DFT results

Compound & Space group & Case & measured & Method & Remark & Result \\
\hline
Zn3BeAlAsS4 & C2 & - & - & r2SCAN & - & bulk modulus K 78 GPa \\
triclinic Ca2PbTiSi2O10 & No. 2 & - & - & HSE06 & - & calculated direct band gap 4.04 eV \\
tetragonal lanthanum copper antimonide (LaCuSb2) & No. 129 & (101) surface & - & PBEsol & - & electron work function 4.29 eV \\
tetragonal palladium zirconium telluride (PdZrTe) & No. 129 & - & - & r2SCAN & - & calculated bandgap 0.00 eV \\
orthorhombic palladium disulfide & No. 61 & - & volume = 18.99 Å³/atom (diffraction) & r2SCAN+rVV10 & - & average volume per atom 19.1 Å^3/atom \\
CaLa3Al6Th2O18 & P321 & (10-10) surface & - & r2SCAN+U & - & electron work function 3.51 eV \\
hexagonal Hg7Si12O24(10-13) slab & No. 191 & - & - & r2SCAN & perhaps lowered by a distortion & specific surface energy 0.95 J/m^2 \\
rhombohedral ScSiS3 & No. 148 & - & - & HSE06 & - & calculated direct band gap 2.16 eV \\
LiGaNb2O4 & P63/mmc & - & - & HSE06 & - & calculated bandgap 0.00 eV \\
cubic Fe-Pd compound Fe3Pd & No. 225 & - & - & r2SCAN & - & largest local moment 3.17 μB; spontaneous magnetization 2.09 T; magnitude of the spin polarization at the Fermi level 57 %; energy of the lowest non-ferromagnetic order relative to the ferromagnetic state 171 meV per magnetic atom \\
orthorhombic Sc4GeSe3 & No. 58 & - & - & r2SCAN & - & ρ_calc 4.90 g/cm^3; decomposition energy (negative if stable) -1 meV atom⁻¹; E_coh 5.11 eV atom⁻¹; total DOS at the Fermi energy 0.52 per eV per atom \\
rhombohedral barium calcium titanium oxide (BaCaTi2O6) & No. 146 & - & - & HSE06 & - & net magnetic moment μ 0.00 Bohr magnetons per atom \\